DFT results

- ordered CaZr0.5Ti0.5O3 (space group Pmm2): GGA-PBE theoretical density 3.806 g/cm^3, mean NN distance 2.007 Å, cell parameter a 3.908 Å, unit-cell parameter b 7.769 Å, c-axis lattice parameter 4.531 Å, mean distance d_avg of the 12 nearest atoms from the Ca site 2.860 Å
- SbBN2 (space group P-3m1): rev-vdW-DF2 hole effective mass (harmonic mean over directions) 0.592 m_e
- ScTaO4 (space group P-4m2): GGA-PBE (remark: doubtful: it includes the strain energy of another functional's geometry) formation energy -3.20 eV/atom
- CdSnPAs (space group R3m), -2.4% uniaxial strain along [0001]: LAK electronic DOS in a window of about ±0.2 eV centered on the Fermi energy 0.145 states/eV per atom
- diamond cubic elemental tin, +1% biaxial strain in the (001) plane: LAK electronic DOS in a window of about ±0.2 eV centered on the Fermi energy 0.040 states/eV per atom, strain energy 1.477 meV atom⁻¹, avg. in-plane stress (+ = tension) 0.594 GPa
- Fe3CoB2 (space group Fmm2), +1.6% uniaxial strain along [010]: GGA-PBE electronic DOS in a window of about ±0.2 eV centered on the Fermi energy 0.757 states/eV per atom, spin polarization around the Fermi energy -19.38 %, highest spin magnetic moment among all atomic sites 1.994 Bohr magnetons, strain energy 2.600 meV atom⁻¹, uniaxial tensile stress (negative in compression) 5.363 GPa
- ruthenium diboride (space group Pmmn), -2.4% uniaxial strain along [100], other dimensions held: GGA-PBEsol electronic DOS in a window of about ±0.2 eV centered on the Fermi energy 0.197 states/eV per atom, strain energy 7.880 meV atom⁻¹, uniaxial tensile stress (negative in compression) -12.49 GPa
- ordered Ga0.5Al1.5O3 (space group R3), +5.4% shear strain between [11-20] and [0001]: GGA-PBEsol mean NN distance 1.862 Å, minimum distance from Ga to its nearest neighbors 1.886 Å, maximum first-shell Ga–neighbour separation r_max 2.147 Å
- Cu3Co2Ni (space group P-3m1): PET-OMat-S (machine-learned potential) wavenumber of the lowest-lying optical phonon at the Brillouin zone centre (negative if imaginary) 97.35 1/cm
- GeBiSbTe4, sheet: GGA-PBEsol (remark: doubtful) ionisation energy 5.24 eV
- In2GaPAs2 (space group P3m1): GGA-PBE formation energy -0.25 eV/atom
- ZrPtSi (space group Pnma): r²SCAN average volume per atom 16.4 Å³ per atom; vs lab value: volume 16.17 Å³/atom (295 K, diffraction)
- SnWO5 (space group Pm), +0.75% biaxial strain in the (010) plane: GGA-PBE average volume per atom 14.2 Å³ per atom
- γ-Si3N4 (space group Fd-3m): GGA-PBEsol (remark: without LO-TO splitting) highest-frequency Γ mode without LO–TO splitting 954 1/cm; vs lab value: Si3N4 (P63/m): highest zone-centre phonon 1047 cm⁻¹ (Raman)
- In2AlP2As (space group Imm2), on the lattice of In2GaP2As: LDA hole effective mass (harmonic mean over directions) 0.168 m_e
- HgV2P4O14 (space group P-1), -1% biaxial strain in the (010) plane: SevenNet-l3i5 (machine-learned potential) average volume per atom 13.0 Å³ per atom; vs lab value: unstrained HgV2P4O14 (P-1): volume 12.29 Å³/atom (diffraction)
- WSi3O8 (space group Cmmm): PBE+U electronic DOS in a window of about ±0.4 eV centered on the Fermi energy 0.341 states/eV per atom
- hcp Ag (space group P63/mmc), +1% uniaxial strain along [0001]: r²SCAN (remark: without LO-TO splitting) highest-frequency Γ mode without LO–TO splitting 161 1/cm
- Sc4O3S3 (space group P2/m): r²SCAN mean distance d_avg of the 6 nearest atoms from the Sc site 2.379 Å
- In3PSb2 (space group Imm2): LDA bulk elastic modulus 53 GPa
- Cu7Ni (space group Fm-3m), -1.6% biaxial strain in the (001) plane: EAM (force field) strain energy 2.843 meV atom⁻¹, avg. in-plane stress (+ = tension) -2.551 GPa
- Sr2AlBiO6 (space group Fm-3m), at 3 GPa: r²SCAN average volume per atom 12.3 Å³ per atom
- ordered BaZr0.5Ti0.5O3 (space group P4/mmm): LDA theoretical bandgap 1.74 eV; vs lab value: BaZr0.5Ti0.5O3 (alloy, Pm-3m): band gap 3.3 eV (diffuse reflectance)
- germanium-II: r²SCAN average volume per atom 18.7 Å³ per atom; vs lab value: Ge (Fd-3m): volume 22.64 Å³/atom (298 K, diffraction)
- Ba2TiMnO6 (space group P4/mmm): PET-OMat-S (machine-learned potential) (remark: not the ground state) bulk elastic modulus 136 GPa
- Li2BiNbO6 (space group R3): PET-MAD-S 1.6 (machine-learned potential) bulk elastic modulus 123 GPa
- Bi8Se3Te (space group P3m1): PBE+D3(BJ) electronic DOS in a window of about ±0.4 eV centered on the Fermi energy 0.473 states/eV per atom
- ordered Cd0.4Zn0.6S0.6Se0.4 (space group R3m), +1.5% uniaxial strain along [0001]: Stillinger-Weber (force field) average volume per atom 23.1 Å³ per atom
- B11 TiCu, at 15 GPa: GGA-PBEsol cell parameter a 2.986 Å, c-axis lattice parameter 5.694 Å, theoretical density 7.290 g/cm^3, mean NN distance 2.494 Å, minimum distance from Cu to its nearest neighbors 2.455 Å, maximum first-shell Cu–neighbour separation r_max 2.653 Å; vs lab value: TiCu (amorphous) at ambient pressure: density 6.25 g/cm³; TiCu (TiCu type (B11), P4/nmm) at ambient pressure: a = 3.11 Å (Ti-rich side)
- KGaSe2 (space group I-42d): GGA-PBEsol theoretical density 3.905 g/cm^3, mean NN distance 2.620 Å, cell parameter a 7.258 Å, c-axis lattice parameter 8.613 Å, mean distance d_avg of the 4 nearest atoms from the K site 3.238 Å
- CuInBi (space group I4mm): LDA (remark: doubtful) average electron speed at the Fermi level 8.470 10⁵ m/s
- α-quartz silicon(IV) oxide (space group P3121), +1.5% biaxial strain in the (0001) plane: GGA-PBE average volume per atom 13.8 Å³ per atom; vs lab value: unstrained SiO2 (P3221): volume 12.56 Å³/atom (diffraction)